First-principles data

| Formula | Space group | System | Theory | Remark | Result | measured |
|---|---|---|---|---|---|---|
| cubic Ta4Pt4AlIn3 | P-43m | - | r2SCAN+SOC | - | volume per atom 20 Å³/atom | - |
| hexagonal FePt3 | P6_3/mmc | - | DFT-r2SCAN | - | density of states within about 0.4 eV of the Fermi energy 0.728 states/eV per atom; highest spin magnetic moment among all atomic sites 3.574 Bohr magnetons | FePt3 (Pm-3m): ordered moment 3.3 μB (for Fe, in the phase with alternating ferromagnetic (110) sheets, on a bulk sample) |
| monazite-type CaSO4 | P2_1/c | S-site vanadium, substituted fraction x = 1/4 | DFT-PBEsol | - | substitution energy E_sub -0.4 eV | - |
| Bi3Se4 | R-3m | Zr substituting for Bi (site 2 of 2), 1 in 12 | BEEF-vdW | doubtful: it includes the strain energy of another functional's geometry | substitution energy E_sub -1.3 eV | - |